Relaxed structures from a DFT study of H on O's site in Cu2O (Pn-3m)

They can include metastable forms and reference structures, such as a clean host or a free molecule. Learned potentials proposed many of the starting structures, and made any amorphous part.

A periodic cell (Cu36HO17, charge +1), relaxed in r2SCAN:
54
Lattice="0 -4.2466 -8.4931 -8.4931 0 4.2466 -4.2466 8.4931 0" pbc="T T T"
O -3.147 1.057 -7.451
Cu -2.099 -0.007 -6.354
Cu -4.219 2.123 -6.401
Cu -6.287 4.297 -6.4
Cu -4.304 -2.151 -6.273
O -9.476 3.094 -5.404
O -1.037 -1.112 -5.325
O -5.306 3.152 -5.323
O -5.457 -1.196 -5.161
Cu -2.155 -2.123 -4.254
Cu -10.553 2.049 -4.319
Cu -2.16 2.155 -4.324
Cu -8.447 4.179 -4.307
Cu -4.22 4.274 -4.328
Cu -8.446 -0.069 -4.197
Cu -4.289 -0.095 -4.207
Cu -6.394 2.13 -4.213
Cu -8.456 -3.93 -3.945
Cu -6.645 -2.118 -3.914
H -11.068 4.737 -3.763
O -3.138 1.004 -3.229
O -7.48 5.294 -3.195
O -7.482 1.088 -3.122
Cu -8.413 -2.21 -2.206
Cu -4.209 2.084 -2.169
Cu -4.333 -2.151 -2.147
Cu -6.448 -0.083 -2.137
Cu -2.035 0.052 -2.071
Cu -8.626 2.201 -2.147
Cu -6.409 4.212 -2.137
Cu -10.91 4.57 -2.121
Cu -4.232 6.478 -2.058
O -9.733 3.339 -1.177
O -5.277 3.166 -1.111
O -5.324 -1.062 -1.042
O -5.158 7.617 -0.913
Cu -8.523 4.267 -0.102
Cu -10.705 6.335 -0.071
Cu -8.527 -0.011 0.02
Cu -4.192 -0.01 -0.001
Cu -6.328 2.124 -0.001
Cu -4.239 4.272 -0.046
Cu -6.249 6.423 0.007
Cu -2.027 2.115 0.06
O -7.319 5.226 0.951
O -7.397 1.043 1.054
O -3.18 1.112 1.096
O -11.746 5.334 1.082
Cu -6.304 -0.068 2.041
Cu -8.394 6.281 2.023
Cu -8.444 2.107 2.133
Cu -6.367 4.147 2.135
Cu -10.638 4.268 2.13
O -9.529 3.187 3.163
